## orthorhombic Nb2TaGe6 (C222), Sn incorporated on the Ta sublattice, 1 in 4
PBEsol results
electronic density of states near the Fermi level (within about 0.4 eV): 0.382 states/eV per atom

## GaTa2C MAX phase
HSEsol results
electronic density of states near the Fermi level (within about 0.4 eV): 0.280 states/eV per atom

## hexagonal Ga5InSr3Ba2 (P-6m2), Y incorporated on the Sr sublattice (14-fold site), 1 in 12
r2SCAN+SOC results
electronic density of states near the Fermi level (within about 0.4 eV): 0.543 states/eV per atom

## Pt3In2 (P63/mmc), Na substituting for In (site 2 of 3), 1 in 16
SG4 results
electronic density of states near the Fermi level (within about 0.4 eV): 0.326 states/eV per atom

## WNbS2Te2, Se incorporated on the S sublattice (next to 2 Nb and 1 W) in a sheet, 1 in 12
r2SCAN results
remark: doubtful: the cells may differ in a second way, such as a distortion that only some of them made, so their differences needn't come from the stated change
electronic density of states near the Fermi level (within about 0.4 eV): 0.483 states/eV per atom

## orthorhombic Nb5Te (Cmmm), neutral Te vacancy, 24-atom cell
PBEsol results
electronic density of states near the Fermi level (within about 0.4 eV): 0.964 states/eV per atom

## orthorhombic SnGa2Sr5 (Fmmm), neutral Sn vacancy, 32-atom cell
PBEsol results
electronic density of states near the Fermi level (within about 0.4 eV): 0.903 states/eV per atom

## MnFe2Co8Ni (Cmm2), neutral Co vacancy (next to 8 Co, 2 Fe and 2 Mn), 36-atom cell
PBEsol results
remark: doubtful
electronic density of states near the Fermi level (within about 0.4 eV): 1.355 states/eV per atom
spin polarisation in the vicinity of the Fermi level: -24.59 %
net magnetic moment of the simulation cell (spin only): 49.98 μ_B
largest atomic spin magnetic moment: 2.546 μ_B

## GdRu2Si2 (I4/mmm), Ga substituting for Si, 10% Ga
r2SCAN results
electronic density of states near the Fermi level (within about 0.4 eV): 0.484 states/eV per atom
spin polarisation in the vicinity of the Fermi level: -2.88 %
net magnetic moment of the simulation cell (spin only): 36.42 μ_B
largest atomic spin magnetic moment: 6.843 μ_B

## L21 Co2MnSi, Zr incorporated on the Co sublattice, 1 in 16
WC results
electronic density of states near the Fermi level (within about 0.4 eV): 0.478 states/eV per atom
spin polarisation in the vicinity of the Fermi level: 12.53 %
net magnetic moment of the simulation cell (spin only): 39.35 μ_B
largest atomic spin magnetic moment: 3.110 μ_B

## triclinic Ga3NiCa3 (P-1), Pd incorporated on the Ni sublattice, 1 in 4
r2SCAN results
electronic density of states near the Fermi level (within about 0.4 eV): 0.603 states/eV per atom

## tetragonal CoAg2Ba2O2Se2 (I4/mmm)
r2SCAN results
electronic density of states near the Fermi level (within about 0.4 eV): 0.067 states/eV per atom
spin polarisation in the vicinity of the Fermi level: -39.41 %
largest atomic spin magnetic moment: 2.490 μ_B
measured: ordered moment 3.97 μB (for Co, 5 K, powder neutron diffraction)